First-principles data

- Sn₂As₂Te₅ (P3̄m1): vdW-DF-cx ΔE_vac across an isolated layer 0.00 eV
- TiNi₂Rh (P4/mmm): r2SCAN meta-GGA net magnetization 0.2 μB per atom
- CaZnSe₂ (Pmn2₁): r2SCAN+rVV10 ΔE_f -1.4 eV atom⁻¹
- NaCuO (I4/mmm): r2SCAN meta-GGA calculated density 3.82 g/cm3, energy relative to competing phases -50 meV/atom, atomization energy per atom 3.71 eV atom⁻¹
- La₄Co₂Sn₅ (C2/m): r2SCAN meta-GGA modulus of rigidity (G) 36 GPa, E 91 GPa
- 6H-SrIrO3 (C2/c), (100) surface: r2SCAN meta-GGA workfunction 4.6 eV [measured: SrIrO3 (orthorhombic perovskite, Pnma): work function = 5.3 eV (film, XPS secondary electron cut-off)]
- ordered Ta₀.₁₈₇₅Nb₀.₈₁₂₅ (Amm2): r2SCAN meta-GGA average volume per atom 18 Å^3/atom
- V₉Fe₃Ga₄ (Pm): r2SCAN meta-GGA average volume per atom 13 Å^3/atom
- MgZrN₂ (I4₁/amd): HSE06 hybrid DFT calculated minimum direct band gap 1.59 eV
- La₂P₄O₁₃ (C222₁): r2SCAN meta-GGA calculated energy band gap 5.7 eV
- Ca₃GeH₂ (Cmcm), point defect Na_Ca: r2SCAN, against HSE06's band edges acceptor level above the VBM 0.17 eV, trap depth of the deepest defect level, relative to the nearest band edge 0.17 eV
- ordered As₂Te₂.₅Se₀.₅ (Cm), (401̄) facet: r2SCAN+rVV10 surface energy 0.3 J/m2
- Ca₂Rh₁₂Sb₇ (P6̄): r2SCAN meta-GGA current spin polarization (I_maj − I_min)/(I_maj + I_min) 0.00 %, lowest plasma frequency ω_p along any direction 1.69 eV, free-carrier plasma frequency along the direction where it is highest 1.95 eV, ρλ product 32.2 10⁻¹⁶ Ω m², resistivity–mean free path product along the most favorable axis 29.1 10⁻¹⁶ Ω m², highest ρλ among the transport axes 34.0 10⁻¹⁶ Ω m²
- ScZr₂N₂ (Immm): r2SCAN meta-GGA calculated density 5.84 g/cm3, energy relative to competing phases 107 meV/atom, atomization energy per atom 6.60 eV atom⁻¹, electronic density of states at the Fermi level N(E_F) 0.57 per eV per atom
- Ag₂AlBSe₄ (I4̄): r2SCAN meta-GGA electronic part of the relative permittivity at the r²SCAN level 7.02
- K₂PdC₂ (P3̄m1), (101̄0) facet: r2SCAN meta-GGA VBM depth below vacuum 2.3 eV
- ZrOS (P2₁3): r2SCAN+rVV10 modulus of rigidity (G) 59 GPa, E 157 GPa
- alpha-Li₃AlH₆: HSE06 hybrid DFT calculated energy band gap 4.7 eV
- Sc2Ni3P4 (P-4m2): r2SCAN meta-GGA calculated energy band gap 0.0 eV
- Ta₈Ru (R3̄): r2SCAN+rVV10 bulk modulus 220 GPa
- SrPt3Al2 (P6/mmm), (11-21) surface: r2SCAN meta-GGA workfunction 4.0 eV
- rocksalt SrTe (Fm3̄m), (100) facet: r2SCAN meta-GGA molecular H₂ adsorption energy (DFT, r2SCAN) -0.08 eV
- Zr4GaN2 (P63/mmc): r2SCAN meta-GGA (remark: the magnetic order is undecided) maximum local magnetic moment 0.10 μB, net magnetization 0.06 T, Fermi-level spin polarization magnitude 0.00 %, magnetic energy difference ΔE = E_other − E_FM (lowest-energy other order) 4 meV per magnetic atom
- Y₃Ge₅ (Fdd2): r2SCAN, quasi-harmonic to first order mean linear thermal expansion coefficient at 300 K from r2SCAN 14.3 ×10⁻⁶ K⁻¹, mean linear CTE (300–1000 K, r2SCAN) 14.8 ×10⁻⁶ K⁻¹, average Grüneisen parameter at 300 K (r2SCAN) 1.78, α_V B_T (300 K, r²SCAN) 3.30 MPa/K
- Cu₈Mg₁₆PtIn₇Se₃₂ (P1): r2SCAN+rVV10 net magnetization 0.0 μB per atom
- PdPb₂ (I4/mcm): r2SCAN meta-GGA net magnetization 0.0 μB per atom
- Na32Mn7O28(CO4) (P1): r2SCAN+U bulk modulus 59 GPa
- MoSn2 (P6222): r2SCAN meta-GGA ΔE_f 0.1 eV atom⁻¹
- Rb2Zn3F8 (R-3m): r2SCAN+rVV10 average volume per atom 16 Å^3/atom
- Bi₁₆O₂₅ (I4̄2m): HSE06 hybrid DFT ΔE_f -1.0 eV atom⁻¹
- bixbyite In₂O₃: derived from HSE06, and from the study of doping limits (r2SCAN, against HSE06's band edges) separation of the n-type and p-type Fermi-level pinning energies 3.84 eV
- YHfN2 (R-3m): DFT (PBEsol) calculated density 9.72 g/cm3, energy relative to competing phases -19 meV/atom, electronic density of states at the Fermi level N(E_F) 0.22 per eV per atom